Calculations on 6H-SiC [P63mc] (started as P63mc) with GFN1-xTB (tight binding) yield a theoretical min. direct gap of 2.961 eV. When SiC (cubic, F-43m) is measured, the smallest direct gap is 6.0 eV (300 K). Calculations on GaB2P3 [No. 36] (+2.4% (100) biaxial strain, out-of-plane dimension fixed) with HSE06@PBE yield a theoretical min. direct gap of 1.444 eV. Calculations on InAlPAs [P3m1] with DFT (PBEsol) yield a theoretical min. direct gap of 0.800 eV. With PBE+D3, we obtain for InAlP2 [P-4m2] (-1.5% biaxial strain in the (001) plane, other dimensions held) a theoretical min. direct gap of 1.863 eV. When Al0.5In0.5P (alloy, F-43m) is measured, the smallest direct gap is 2.69 eV (film, 5 K). With HSE06@PBE, we obtain for BaSnZr2O6 [No. 25] a theoretical min. direct gap of 4.209 eV. Calculations on Ge3Si [R-3m] with HSE03 yield a theoretical min. direct gap of 0.844 eV. With DFT (PBEsol), we obtain for In2AlN3 [No. 36] (uniaxially strained by -1% along [010]) a theoretical min. direct gap of 0.944 eV. With HSE06@PBE, we obtain for Ruddlesden-Popper Sr2ZrO4 (uniaxially strained by -0.8% along [001]) a theoretical min. direct gap of 5.240 eV. With GW (G₀W₀@PBEsol), we obtain for TiGeO4 [No. 65] (biaxially strained by +2% in the (100) plane) a theoretical min. direct gap of 2.617 eV. With HSE06 hybrid DFT, we obtain for Pb2ZrTiO6 (PZT 50/50) [No. 44] a theoretical min. direct gap of 4.252 eV. With DFT-LDA, we obtain for GeSi7 [No. 121] (biaxially strained by -0.5% in the (001) plane) a theoretical min. direct gap of 0.616 eV. Calculations on W3MoS2Se6 [No. 6] with HSE06 hybrid DFT yield a theoretical min. direct gap of 1.540 eV. With HSE06@PBE, we obtain for MgCdGe2P4 [I-4] (+2.4% biaxial strain in the (001) plane, other dimensions held) a theoretical min. direct gap of 1.769 eV. Calculations on Sr3ZrSn2O9 [No. 65] with HSE06@PBE yield a theoretical min. direct gap of 4.325 eV. Calculations on Sc2InAlN4 [No. 10] (uniaxially strained by +0.75% along [001]) with DFT-LDA yield a theoretical min. direct gap of 1.388 eV. With HSE06@PBE, we obtain for rock-salt NaCl [Fm-3m] a theoretical min. direct gap of 6.247 eV. When it is measured, the band gap is 8.5 eV (NaCl type). With optB86b-vdW, we obtain for LaYAl2O6 [I-42m] (-3% uniaxial strain along [001]) a theoretical min. direct gap of 3.932 eV. Calculations on MgSiSb2 [No. 33] with HSE06@PBE yield a theoretical min. direct gap of 1.527 eV. Calculations on Cd5SnS2Se4 [No. 156] with DFT (PBE) yield a theoretical min. direct gap of 0.745 eV. Calculations on ThSe2 [Pnma] with HSE06 hybrid DFT yield a theoretical min. direct gap of 1.347 eV. With DFT (PBE), we obtain for RbLaZr2O6 [No. 38] a theoretical min. direct gap of 3.528 eV. Calculations on monoclinic hafnia [No. 14] (-2.25% (001) biaxial strain, out-of-plane dimension fixed) with vdW-DF-cx yield a theoretical min. direct gap of 4.116 eV. Measurements on unstrained HfO2 (monoclinic, P21/c) find a smallest direct gap of 5.61 eV (powder, 300 K, diffuse reflectance). With LDA+U, we obtain for rutile (titanium dioxide) a theoretical min. direct gap of 2.108 eV. As measured, it has a smallest direct gap of 3.2 eV (rutile). With DFT-LDA, we obtain for HfZrSe4 [No. 115] a theoretical min. direct gap of 0.281 eV. Calculations on Ga8PAs6Sb [No. 25] (biaxially strained by +2% in the (001) plane) with HSE06@PBE yield a theoretical min. direct gap of 0.831 eV. Calculations on CdI2-type magnesium iodide with GW (G₀W₀@PBE) yield a theoretical min. direct gap of 5.287 eV. Calculations on K2SbNbO6 [No. 25] with DFT (PBEsol) yield a theoretical min. direct gap of 1.594 eV. With DFT-LDA, we obtain for TiSiC2 [P63mc] a theoretical min. direct gap of 1.137 eV. With r2SCAN meta-GGA, we obtain for SiGe [Pmma] (+2.4% biaxial strain in the (100) plane, other dimensions held) a theoretical min. direct gap of 0.777 eV. With HSE06 hybrid DFT, we obtain for a sheet of SnO (tin monoxide) (-1% in-plane biaxial strain) a theoretical min. direct gap of 3.687 eV. With HSE06@PBE, we obtain for Pb2HfSnO6 [No. 25] (+2% (010) biaxial strain, out-of-plane dimension fixed) a theoretical min. direct gap of 3.883 eV. With HSE06@PBE, we obtain for MoSeTe [No. 187] a theoretical min. direct gap of 1.162 eV.